HSE gives RbCd(NO2)3 (space group R3) a theoretical bandgap energy of 4.19 eV.
HSE predicts that TlSbO3 (space group #163) has a theoretical bandgap energy of 3.19 eV.
r²SCAN gives LiScS2 (space group P3m1) a theoretical bandgap energy of 2.25 eV.
B3LYP gives KNbN2 (space group #122) a theoretical bandgap energy of 3.45 eV.
GW (G₀W₀@r²SCAN) predicts that Ca5P8 (space group #12) has a theoretical bandgap energy of 2.14 eV.
DD-r²SCANH with spin-orbit coupling gives Au3TaTe4 (space group #215) a theoretical bandgap energy of 1.74 eV.
r²SCAN+rVV10 gives Nb3TeI7 (space group #156) a theoretical bandgap energy of 0.62 eV.
r²SCAN+rVV10 gives BaSn2S3 (space group #8) a theoretical bandgap energy of 0.80 eV.
r²SCAN gives LaZrZn2 (space group #123) a theoretical bandgap energy of 0.00 eV.
r²SCAN+rVV10 gives Rb2H (space group #166) a theoretical bandgap energy of 0.00 eV.
HSE predicts that CsNaPtP2 (space group #63) has a theoretical bandgap energy of 0.96 eV.
r²SCAN predicts that HfVH3 (space group #129) has a theoretical bandgap energy of 0.00 eV.
r²SCAN+rVV10 predicts that Rb2TiPdAs2 (space group #115) has a theoretical bandgap energy of 0.20 eV.
r²SCAN+rVV10 gives K2SnI4 (space group #12) a theoretical bandgap energy of 2.14 eV.
HSE predicts that NaTlO (space group #166) has a theoretical bandgap energy of 2.07 eV.
optB86b-vdW predicts that ThH2Br2 (space group #115) has a theoretical bandgap energy of 2.30 eV.
r²SCAN+rVV10 gives matlockite (PbClF) (space group #129) a theoretical bandgap energy of 3.87 eV. Experiment gives PbClF (P4/nmm) a band gap of 5.2 eV (single crystal, reflection spectroscopy).
HSE predicts that GeBr2 (space group P-3) has a theoretical bandgap energy of 3.11 eV.
HSE gives ZrV2O6F2 (space group #12) a theoretical bandgap energy of 4.16 eV.
GGA-PBEsol predicts that Sr2Hg2I (space group #194) has a theoretical bandgap energy of 0.00 eV.
HSE gives In3PS2 (space group #156) a theoretical bandgap energy of 1.14 eV.
r²SCAN predicts that CaMgGa (space group Pnma) has a theoretical bandgap energy of 0.00 eV.
DD-r²SCANH with spin-orbit coupling gives Cs4MgBr6 (space group #128) a theoretical bandgap energy of 6.89 eV.
GW (G₀W₀@r²SCAN) predicts that K2MoO3S (space group #12) (start: r²SCAN) has a theoretical bandgap energy of 5.47 eV.
GGA-PBEsol gives NaTl2Bi (space group Fm-3m) a theoretical bandgap energy of 0.00 eV.
r²SCAN gives Sr2BeSi3 (space group #156) a theoretical bandgap energy of 0.00 eV.
HSE gives MgZrRhTl (space group #216) a theoretical bandgap energy of 0.70 eV.
GGA-PBEsol gives ScIrBi (space group #216) a theoretical bandgap energy of 0.00 eV.
r²SCAN predicts that Y2AlSi2 (space group Immm) has a theoretical bandgap energy of 0.00 eV.
GW (G₀W₀@r²SCAN) gives Sb3AsO6 (space group #2) (start: r²SCAN) a theoretical bandgap energy of 4.03 eV.
vdW-DF3-opt2 gives AcBiBr (space group #63) a theoretical bandgap energy of 0.00 eV.
DD-r²SCANH with spin-orbit coupling gives Mg3SbN (space group Pm-3m) a theoretical bandgap energy of 1.48 eV. As measured, Mg3SbN (Pm-3m) has a smallest direct gap of 1.3 eV (film, 295 K, optical absorption onset).